Simulation summary

When CoPdO2 (R-3m) is measured, the work function is 7.8 eV (single crystal, (0001) face, scanning tunnelling microscopy). Calculations on the (11-20) delafossite CoPdO2 surface (space group R-3m, no. 166) (slab thickness = 4.2 Å) with DFT-LDA yield a workfunction of 5.10 eV.

With DFT (PBEsol), we obtain for W3TaSi8 (space group P4/mmm, no. 123) a density of states within about 0.4 eV of the Fermi energy of 0.223 states/eV per atom.

Calculations on a (100) slab of NiB (nickel monoboride) (space group Cmcm, no. 63) (slab thickness = 7.2 Å) with BLYP yield a workfunction of 4.56 eV.

Calculations on a neutral vacancy on the Al sublattice in AlNb6SiC4 (space group P-6m2, no. 187) (48-atom supercell, elemental reference states) with DFT (PBE) yield a formation energy E_f of 2.78 eV.

Calculations on the (010) NiPtGe2 surface (space group Pmn21, no. 31) (slab thickness = 16.7 Å) with DFT (r2SCAN) yield a density of states within about 0.2 eV of the Fermi energy of 0.396 states/eV per atom.

Calculations on an ultrathin sheet of ordered InTe0.5Se0.5 (space group R3m, no. 160) (2L) with PBE+D3(BJ) yield an energy of cleavage of 0.33 J/m2.

Calculations on a substitutional Cu impurity at the Zn site in ordered Mg0.5Zn0.5Se (space group R-3m, no. 166) (1 in every 7 substituted) with DFT (PBE) yield an a-axis lattice constant of 3.844 angstrom, a lattice parameter c of 18.79 angstrom, an average distance from the dopant site to its 6 nearest neighbors of 2.666 angstrom and a lattice volume change on a per-atom basis of -0.658 %.

Calculations on the (001) surface of Li2HOI (space group Pnma) (13.0 Å film) with DFT (r2SCAN) yield a CBM depth below vacuum of 1.65 eV.

Calculations on the (100) surface of AgAl3 (space group C2/m) (4.8 Å film) with DFT (PBE) yield a γ_surf of 0.72 J/m2.

With DFT (PBE), we obtain for the (110) chalcopyrite cadmium germanium phosphide surface (space group I-42d, no. 122) (slab thickness = 8.1 Å) (remark: doubtful: it includes the strain energy of another functional's geometry) a γ_surf of 0.57 J/m2.

With PBE0@PBE, we obtain for an ultrathin sheet of As2Se3 (arsenic triselenide) (space group C2/m, no. 12) (4L) an ionization potential of 5.70 eV.

Calculations on the (11-20) Al2GaInN4 surface (space group P3m1, no. 156) (slab thickness = 4.8 Å) with HSE06@PBE yield a theoretical band gap of 2.20 eV.

With rev-vdW-DF2, we obtain for a neutral vacancy on the Se sublattice (6-fold site) in BiSbSeTe2 (space group Cm, no. 8) (30-atom supercell, elemental reference states) a formation energy E_f of 2.07 eV.

With DFT (PBEsol), we obtain for Ga substituting for Cd in MgCdZnO3 (space group P21/m) (1 in 4) a substitutional energy of -0.11 eV.

With DFT (PBE), we obtain for the (11-20) InCdScO4 surface (space group R3m, no. 160) (slab thickness = 5.1 Å) an ionization potential of 5.06 eV.

Calculations on the (110) Heusler SnFeRu2 surface (slab thickness = 4.3 Å) with DFT (PBEsol) yield a γ_surf of 1.93 J/m2.

With HSE06@PBE, we obtain for the (010) surface of CaMgF4 (space group Cmmm) (3.6 Å film) an ionization potential of 8.60 eV.

Calculations on PbSn2O4 (space group P42/mbc, no. 135) with MACE-MPA-0 (machine-learned potential) yield a Voigt–Reuss–Hill shear modulus of 13.49 GPa, an aggregate Young's modulus Y (VRH) of 36.53 GPa, a C11 of 45.00 GPa, a C12 of 39.48 GPa, a C13 of 30.57 GPa and a C33 of 95.91 GPa.

With hybrid DFT (HSE06), we obtain for ordered Ge1.5Si1.5N4 (space group Pm, no. 6) a theoretical largest energy gap near the Fermi level of 4.934 eV and a theoretical E_LUMO − E_HOMO of 4.934 eV.

Calculations on neutral interstitial N in AlSc3Y2N6 (space group C2/m, no. 12) (cell size N_atoms = 36) with PBE0 (remark: doubtful) yield a M_tot per cell of 1 Bohr magnetons and a highest spin moment of any atom of 0.206 Bohr magnetons.

Measurements on undoped Si (diamond cubic, Fd-3m) find a band gap of 1.12 eV (300 K, absorptance spectroscopy with Tauc analysis). With DFT (PBEsol), we obtain for substitutional In in Si (silicon) (1 in every 54 substituted) a theoretical largest energy gap near the Fermi level of 0.257 eV and a theoretical E_LUMO − E_HOMO of 0.000 eV.

With DFT (PBE), we obtain for the (11-20) NaSbSSe surface (space group R3m, no. 160) (slab thickness = 6.1 Å) a nearest-neighbor distance averaged over all atoms of 2.595 angstrom, a slab thickness between the outermost nuclei of 4.095 angstrom and a minimum nearest-neighbour distance of 2.343 angstrom.

Calculations on an ultrathin sheet of Al6Te2SSe3 with HSE06+D3(BJ) (remark: doubtful) yield an ionization potential of 6.19 eV.

Calculations on the (11-20) surface of TiCuAl3 (space group P3m1) (8.3 Å film) with DFT (PBE) (remark: doubtful: it includes the strain energy of another functional's geometry) yield a γ_surf of 1.29 J/m2.